* InSbS3 (Pnma): r2SCAN m_e* 0.44 m_0
* GaGeS (No. 166): r²SCAN+D4 m_e* 0.18 m_0
* SnNaAs (No. 29): r2SCAN m_e* 0.44 m_0
* Ga2CaSiO6 (No. 14): r2SCAN m_e* 0.39 m_0
* β-B2O3 (No. 36): r2SCAN m_e* 0.62 m_0
* NbBiO4 (No. 13): r2SCAN m_e* 1.48 m_0
* HfPI (No. 59): r²SCAN+D4 m_e* 1.29 m_0
* FeN (F-43m): r2SCAN m_e* 0.97 m_0
* double perovskite CdBa2TeO6: r²SCAN+rVV10 m_e* 0.27 m_0
* NbGa2SbO8 (No. 3): r2SCAN m_e* 0.71 m_0
* La2BaS4 (No. 122): r2SCAN m_e* 0.83 m_0
* gamma-CuI: r²SCAN+D4 m_e* 0.19 m_0; vs experiment: electron mass 0.3 m_e (quoted handbook value)
* NbNaS3 (No. 33): r²SCAN+rVV10 m_e* 0.71 m_0
* Ruddlesden–Popper Nb2SrLi2O7 (No. 139): r2SCAN m_e* 0.47 m_0
* Zn2Si2As3P (No. 42): r²SCAN+D4 m_e* 0.20 m_0
* ZrCuKS3 (No. 63): PBE m_e* 0.88 m_0